First-principles data

LDA predicts that C5H12N2S in P21/c (at p = 1 GPa) has a hole effective mass m_h* harmonically averaged over directions of 3.073 m_0. PBEsol predicts that Sr2CuFeO3Se in P4/nmm (on the lattice of Ca2CuFeO3Se) has an average nearest-neighbour interatomic distance of 2.162 Å and a mean distance between the Sr site and its first-shell neighbors of 2.445 Å. r²SCAN+D3(BJ) predicts that 1T-tantalum ditelluride in P-3m1 has a crystal density of 8.868 g cm⁻³, an average nearest-neighbour interatomic distance of 2.788 Å, a lattice parameter along the a axis of 3.695 Å, a c of 6.905 Å and an average distance from the Te site to its 3 nearest neighbors of 2.788 Å. Experiment gives TaTe2 (P-3m1) a = 3.7 Å (film, 1 layer, RHEED at room temperature). Experiment gives TaTe2 (phase not stated) a density of 9.4 g/cm³ (monoclinic). r²SCAN+D3(BJ) predicts that ScLuH2Br4 in P-62m has an electron effective mass m* of 1.91 m_0. r2SCAN predicts that RbLi3S2 in C2/m has an electron effective mass m* of 0.39 m_0. PBEsol gives SrGeSb2O8 in C2/m a bulk modulus K of 51 GPa. r2SCAN gives Mg3Y3Hg3TlIn2 in Imm2 (+1.5% shear strain between [010] and [001]) an average nearest-neighbour interatomic distance of 3.092 Å, a d_min(Mg–first shell) of 3.051 Å and a first-shell Mg bond distance (max.) of 3.213 Å. MVS gives tetragonal chromium monoboride a density of states within about 0.2 eV of the Fermi energy of 0.540 states/eV per atom.